Computed values

Br1 Cs1 O3 U1 in P21/m, +3% uniaxial strain parallel to [010] / HSE06 / calculated bandgap energy 3.5 eV
Br2 Pb1 in R-3m / r2SCAN+rVV10 / calculated bandgap energy 2.9 eV [measured: Br2 Pb1 (Pnma): band gap = 4.1 eV (8 K, two-photon excitation spectroscopy)]
Zn3Hg3Se5Te in C2/m, on the lattice of Zn3Sn3Se5Te / r2SCAN / calculated bandgap energy 0.0 eV
Ge2 O3 Sn1 in P21/m / HSE06 / calculated bandgap energy 1.2 eV